formula  symmetry  system  theory  remark  result  observed
ordered Cd<sub>0.75</sub>Zn<sub>0.25</sub>S  Pm, monoclinic  under biaxial strain of +1% in the (001) plane  PBE  -  mean electron mass 0.13 m_e  -
AlAs<sub>3</sub>In<sub>2</sub>  P3m1, trigonal  -  PBE+D3(BJ)  -  elastic constant C44 25.75 GPa; Poisson's ratio (Hill average) 0.285; Vickers hardness (empirical estimate) 4.465 GPa; longitudinal speed of sound in a polycrystal 4.441 km/s; transverse speed of sound in a polycrystal 2.437 km/s; elastic Debye temperature 270.4 K  -
FeCoB  Cm  +0.8% uniaxial strain along [010]  PBEsol  -  lattice constant a 7.048 Å; lattice constant b 4.177 Å; lattice constant c 6.977 Å; density 8.122 g/cm³; mean distance to the nearest neighbour 2.097 Å; shortest distance from B to its first shell of neighbours 2.043 Å  -
ordered Hg<sub>0.25</sub>Mg<sub>0.75</sub>S<sub>0.75</sub>Se<sub>0.25</sub>  P3m1, trigonal  -  HSE06@PBE  -  calculated smallest direct gap 2.271 eV  -
O<sub>4</sub>TiV  I-4m2, tetragonal  starting from the I-4m2 structure  HSE03  -  calculated band gap 0.00 eV  -
C<sub>7</sub>Si  P-43m, cubic  biaxially strained by +2% in the (001) plane, cell otherwise fixed  PET-MAD-S 1.6 (machine-learned potential)  -  energy relative to the unstrained cell 15.28 meV/atom; mean in-plane stress, positive in tension 17.18 GPa  -
orthorhombic MgGeN2  Pna21  +0.75% uniaxial strain along [001]  HSE06@PBE  -  calculated smallest direct gap 4.096 eV  MgGeN2 (Pna21): band gap 4.28 eV (film, optical transmittance)
Co2Ag2In3Al3  Pm  (001) biaxial strain, ε = -1.5%  PET-OMat-S (machine-learned potential)  -  volume 18.0 Å³/atom  -
NNb  I4<sub>1</sub>md, tetragonal  -  LAK  -  calculated band gap 0.66 eV  NNb (δ, cubic, Fm-3m): band gap 0 eV (a metal, no gap)
Ba<sub>2</sub>LaO<sub>8</sub>Ti<sub>3</sub>  P4/mmm, tetragonal  -  PBE  -  energy of formation -3.04 eV/atom  -
Au<sub>8</sub>Mg<sub>3</sub>Pd  P-4m2, tetragonal  -  revPBE  doubtful: it includes the strain energy of another functional's geometry  energy of formation -0.21 eV/atom  -
O<sub>3</sub>SrTi  Amm2, orthorhombic  under 3 GPa pressure  HSEsol  -  calculated smallest direct gap 3.603 eV  O3SrTi (cubic perovskite) at ambient pressure: smallest direct gap 3.75 eV (298 K, Gamma-Gamma)
ordered W<sub>0.75</sub>Mo<sub>0.25</sub>O<sub>3</sub>  P4, tetragonal  uniaxial strain ε = +1% along [001]  PBE0@PBE  -  calculated band gap 3.02 eV  -
tetragonal InLiO<sub>2</sub>  -  under biaxial strain of -1.2% in the (001) plane  PET-MAD-S 1.6 (machine-learned potential)  -  energy relative to the unstrained cell 2.396 meV/atom; mean in-plane stress, positive in tension -2.975 GPa  -
10H-CSi  P3m1, trigonal  under 15 GPa pressure  PET-MAD-S 1.6 (machine-learned potential)  -  volume 9.7 Å³/atom  CSi (P3m1) at ambient pressure: volume 10.34 Å³/atom (diffraction)
PbSe  -  sheet  HSE06  -  electron affinity 2.97 eV  -
ordered Na<sub>0.8</sub>Li<sub>0.2</sub>Br  I4/mmm, tetragonal  uniaxial strain ε = -0.5% along [001]  HSEsol  -  calculated smallest direct gap 5.121 eV  -
LiMgIn2  F-43m  at 1.5 GPa  optB88-vdW  -  density of states within about 0.2 eV of the Fermi level 0.491 states/eV per atom; mean Fermi velocity 9.446 10⁵ m/s  -
I<sub>2</sub>O<sub>5</sub>  P2<sub>1</sub>/c, monoclinic  under biaxial strain of -1.5% in the (010) plane  vdW-DF-C09  -  mean electron mass 0.73 m_e  -
GeO<sub>2</sub>  P6<sub>3</sub>22, hexagonal  -  r2SCAN+D3(BJ)  -  calculated band gap 3.97 eV  GeO2 (rutile, P42/mnm): optical gap 5.35 eV (direct-allowed transition)
NiRuSi<sub>2</sub>  P2<sub>1</sub>, monoclinic  -  vdW-DF-cx  -  volume 12.2 Å³/atom  -
wurtzite ZnS  P63mc  -2% biaxial strain in the (0001) plane  PBE  -  lattice constant a 3.769 Å; lattice constant c 6.382 Å; density 4.121 g/cm³; mean distance to the nearest neighbour 2.332 Å; shortest distance from Zn to its first shell of neighbours 2.332 Å; longest distance from Zn to its first shell of neighbours 2.352 Å  unstrained ZnS (wurtzite 2H, P63mc): density 4.09 g/cm³ (X-ray density); unstrained ZnS (wurtzite, P63mc): a = 3.811, c = 6.234 Å (from (10-10) surface unit mesh, LEED intensity analysis)
BiInSe<sub>3</sub>  -  sheet, +0.8% equibiaxial in-plane strain  PBEsol  -  calculated smallest direct gap 1.372 eV  -
ZnSnH6  Imma  -  PBE  -  density 2.654 g/cm³; mean distance to the nearest neighbour 1.831 Å; lattice constant a 6.560 Å; lattice constant b 7.338 Å; lattice constant c 9.887 Å; mean distance from the Sn site to its 6 nearest neighbours 1.891 Å  -